indium orthophosphate (InPO4) (C222_1) by PBEsol → ρ 3.739 g/cc, average nearest-neighbor distance ⟨dNN⟩ 1.630 Å, unit-cell parameter b 7.248 Å, lattice constant c 7.510 Å, minimum pair distance r_min around In sites 2.034 Å [observed: InPO4 (orthorhombic, Cmcm): density 4.9 g/cm³ (298 K)]
AgCuCdGeSe3S (P1) by r2SCAN → ρ 5.462 g/cc, average nearest-neighbor distance ⟨dNN⟩ 2.382 Å, a 5.800 Å, unit-cell parameter b 5.830 Å, lattice constant c 6.930 Å, average nearest-neighbor distance around Se (CN = 4) 2.531 Å
La4Ag2O (I4/mmm) by PBEsol → ρ 7.074 g/cc, average nearest-neighbor distance ⟨dNN⟩ 2.659 Å, a 4.946 Å, lattice constant c 15.11 Å, average distance from the Ag site to its 5 nearest neighbors 3.105 Å
W2TiCr3 intermetallic (Amm2) by r2SCAN → ρ 11.64 g/cc, average nearest-neighbor distance ⟨dNN⟩ 2.563 Å, a 4.245 Å, unit-cell parameter b 4.243 Å, lattice constant c 9.051 Å, average distance from the Ti site to its 14 nearest neighbors 2.780 Å
La2Co3Ni intermetallic (R-3m) by PBEsol → ρ 9.240 g/cc, average nearest-neighbor distance ⟨dNN⟩ 2.663 Å, a 5.017 Å, lattice constant c 12.70 Å, average nearest-neighbor distance around Co (CN = 12) 2.754 Å
potassium hexafluoroaurate(V) (KAuF6) (R-3m) by r2SCAN → ρ 4.804 g/cc, average nearest-neighbor distance ⟨dNN⟩ 2.029 Å, lattice constant c 7.256 Å [observed: a = 7.496, c = 7.315 Å (diffraction)]
WTlOI2Br2 (C2/m) by r2SCAN+rVV10 → ρ 6.796 g/cc, average nearest-neighbor distance ⟨dNN⟩ 2.519 Å, a 13.62 Å, unit-cell parameter b 3.795 Å, lattice constant c 8.116 Å, angle between the a and c axes of the conventional cell 107.6 degrees
Mg2SnHg3Se3Te3 (Cm) by HSE06 → ρ 5.982 g/cc, average nearest-neighbor distance ⟨dNN⟩ 2.698 Å, a 7.967 Å, unit-cell parameter b 13.73 Å, lattice constant c 7.539 Å, angle between the a and c axes of the conventional cell 110.8 degrees
Ca3SbBr2Cl (P4/mmm) by r2SCAN → ρ 3.274 g/cc, average nearest-neighbor distance ⟨dNN⟩ 3.010 Å, a 6.021 Å, lattice constant c 6.118 Å, average nearest-neighbor distance around Br (CN = 4) 3.035 Å, average nearest-neighbor distance around Cl (CN = 4) 3.010 Å
CdSiAsP (I212121) by r2SCAN → ρ 4.537 g/cc, average nearest-neighbor distance ⟨dNN⟩ 2.369 Å, a 5.763 Å, unit-cell parameter b 5.843 Å, lattice constant c 10.71 Å, average distance from the Cd site to its 4 nearest neighbors 2.608 Å
ordered HfSn0.5Si0.5O4 (Cmm2) by r2SCAN → ρ 7.842 g/cc, average nearest-neighbor distance ⟨dNN⟩ 1.914 Å, a 6.555 Å, unit-cell parameter b 6.600 Å, lattice constant c 6.184 Å, average distance from the Si site to its 6 nearest neighbors 1.823 Å
ordered Cd0.6Zn0.4S0.2Te0.8 (R3m) by r2SCAN → ρ 5.511 g/cc, average nearest-neighbor distance ⟨dNN⟩ 2.630 Å, a 4.410 Å, lattice constant c 54.23 Å, average distance from the Zn site to its 4 nearest neighbors 2.633 Å
palmierite-type Ba3Nb2O8 (R-3m) by r2SCAN → ρ 5.318 g/cc, average nearest-neighbor distance ⟨dNN⟩ 2.030 Å, a 6.062 Å, lattice constant c 21.36 Å, average distance from the Nb site to its 4 nearest neighbors 1.849 Å [observed: a = 6.048, c = 21.289 Å (diffraction)]
Hf4SiC2P (P-6m2) by r2SCAN → ρ 10.79 g/cc, average nearest-neighbor distance ⟨dNN⟩ 2.407 Å, a 3.353 Å, lattice constant c 12.60 Å, average distance from the Hf site to its 3 nearest neighbors 2.309 Å
dialuminum trisulfide (Al2S3) (R-3) by r2SCAN → ρ 2.833 g/cc, average nearest-neighbor distance ⟨dNN⟩ 2.380 Å, a 5.995 Å, lattice constant c 16.97 Å, minimum pair distance r_min around Al sites 2.372 Å [observed: Al2S3 (wurtzite, P63mc): density 2.55 g/cm³]
ordered Mg0.75Zn0.25Se0.25Te0.75 (Pm) by r2SCAN → ρ 4.074 g/cc, average nearest-neighbor distance ⟨dNN⟩ 2.640 Å, a 7.646 Å, unit-cell parameter b 4.417 Å, lattice constant c 7.690 Å, angle between the a and c axes of the conventional cell 109.6 degrees